Computed values

Within r2SCAN meta-GGA, an arsenic dopant on a sulfur site (AsS) in Hg₄SSe₃ (P3m1) (1-in-4 replacement) is found to have a unit-cell edge length a of 4.325 angstrom, a cell length c of 14.28 angstrom, an average distance from the impurity site to the 4 nearest atoms of 2.560 angstrom and a per-atom volume change ΔV/V0 of 0.302 %.
Within r2SCAN meta-GGA, Sc₂Co₃Si (P6₃/mmc) is found to have a unit-cell edge length a of 4.984 angstrom and a cell length c of 7.411 angstrom. Measurements on it find a = 4.945, c = 7.91 Å (diffraction).
Within r2SCAN meta-GGA, a zirconium dopant on a strontium site (ZrSr) in SrGeO₃ (Pm3̄m) (1-in-8 replacement) is found to have a unit-cell edge length a of 3.848 angstrom and a per-atom volume change ΔV/V0 of 3.583 %.
Within r2SCAN meta-GGA, C substituting for As (next to 3 Ga and 1 In) in InGa3As3Sb (Pm) (1 in 12) is found to have a unit-cell edge length a of 6.837 angstrom, a b of 4.079 angstrom, a cell length c of 7.062 angstrom, an average distance from the impurity site to the 4 nearest atoms of 2.100 angstrom and a per-atom volume change ΔV/V0 of -4.249 %.